At the SevenNet-0 (machine-learned potential) level, the niobium iron silicide NbFe2Si [Fm-3m, #225] shows a volume of 12.3 Å³ per atom. At the PET-OMAD-S+D3(BJ) (machine-learned potential) level, the indium gallium sulfide InGa2S3 [C2/m, #12] shows a volume of 21.3 Å³ per atom. At the HISS level, the cadmium chromium fluoride CdCrF6 [R-3, #148] shows a volume of 14.8 Å³ per atom. As measured, CdCrF6 (R-3) has a volume of 13.42 Å³/atom (diffraction). At the r2SCAN level, the rubidium lead chloride RbPbCl3 [I4/mcm, #140] shows a volume of 34.1 Å³ per atom. At the r2SCAN level, AsAu2Ca2Sb [P3m1, #156] (+2% (0001) biaxial strain) shows a volume of 24.5 Å³ per atom. According to PET-MAD-S 1.6 (machine-learned potential), Bi3In3SSe7 [R3m, #160] (+2.25% (11-20) biaxial strain) has a volume of 31.0 Å³ per atom. At the rVV10 level, C4H4O2 [P-1, #2] shows a volume of 9.8 Å³ per atom. In experiments on it, the volume is 10.54 Å³/atom (154 K, diffraction). At the PBEsol level, Ag4Cu3Al intermetallic [I4/mmm, #139] shows a volume of 14.4 Å³ per atom. According to HSE06+D3(BJ), Se3Sn4Ta4Te [I4mm, #107] has a volume of 21.4 Å³ per atom. According to PBEsol, β-Bi2O3 (-1% (001) biaxial strain) has a volume of 16.5 Å³ per atom. In experiments on unstrained Bi2O3 (P-421c), the volume is 16.88 Å³/atom (diffraction). At the r2SCAN level, the cadmium mercury zinc sulfide Cd2HgZnS4 [Pm, #6] (Pm ordering, 46% unlike pairs) shows a volume of 24.0 Å³ per atom. According to HSE06, the iron gallium silicide Fe3Ga2Si4 [Cmcm, #63] has a volume of 12.1 Å³ per atom. At the PET-MAD-S 1.6 (machine-learned potential) level, the beryllium zinc lead arsenide BeZnPb2As4 [Fmm2, #42] shows a volume of 25.2 Å³ per atom. According to r2SCAN, Ba4ZnAg2Al intermetallic [Pmm2, #25] (Pmm2 ordering, 0% unlike pairs) has a volume of 36.5 Å³ per atom. At the PBEsol level, VRh intermetallic [Pmma, #51] shows a volume of 13.3 Å³ per atom. As measured, VRh (P4/mmm) has a volume of 13.58 Å³/atom (diffraction). At the PET-OMat-S (machine-learned potential) level, Ag2HgSe3SiTe [Cm, #8] (+1.5% (010) biaxial strain) shows a volume of 28.5 Å³ per atom.